Calculated properties

## PtPd₅As in P4/mmm, -1.5% biaxial strain parallel to (001)
TM results
volume: 15.2 Å³/atom

## MoSiC₂ in P4̄m2, at a pressure of 2.5 GPa
PBEsol results
lowest optical phonon at the zone centre (negative if imaginary): 192.3 cm⁻¹

## InBi in P6̄m2, -1% uniaxial deformation along [0001]
PET-OMAD-S (machine-learned potential) results
remark: doubtful: it relaxed to a cell whose proportions differ from the given one's by over 8%
volume: 28.3 Å³/atom
experimental value: unstrained InBi (P4/nmm): volume = 29.88 Å³/atom (diffraction)

## HBr phase III, +2.4% biaxial strain parallel to (001), zero out-of-plane strain
r2SCAN+D3(BJ) results
mean electron effective mass: 0.40 m_e

## V₃Cr₂ in R3̄m
SevenNet-l3i5 (machine-learned potential) results
elastic constant C44: 44.46 GPa
Poisson's ratio (Hill average): 0.404
longitudinal speed of sound in a polycrystal: 6.380 km/s
transverse speed of sound in a polycrystal: 2.564 km/s
elastic Debye temperature: 371.7 K

## C2H12Ga2N2 in P21/c
rVV10 results
volume: 9.5 Å³/atom

## In₂Ru in P4/mmm
r2SCAN results
formation energy: -0.16 eV/atom

## PtB in I4₁/amd
PBEsol results
density of states within about 0.2 eV of the Fermi level: 0.512 states/eV per atom

## LaCuGe in P6̄m2, +1.5% biaxial strain parallel to (0001)
PBEsol results
volume: 21.6 Å³/atom

## Nd₂Co₂Al in Immm, at a pressure of 10 GPa
PBEsol results
longest distance from Co to its first shell of neighbours: 2.843 Å
change in volume: -9.699 %

## SrIrPd in Imma
SevenNet-0 (machine-learned potential) results
formation energy: -0.41 eV/atom

## Co₃Ga₂SnGe in C2/c, nonmagnetic calculation
BEEF-vdW results
remark: doubtful: it includes the strain energy of another functional's geometry
energy relative to the ferromagnetic start: 19.53 meV per Co atom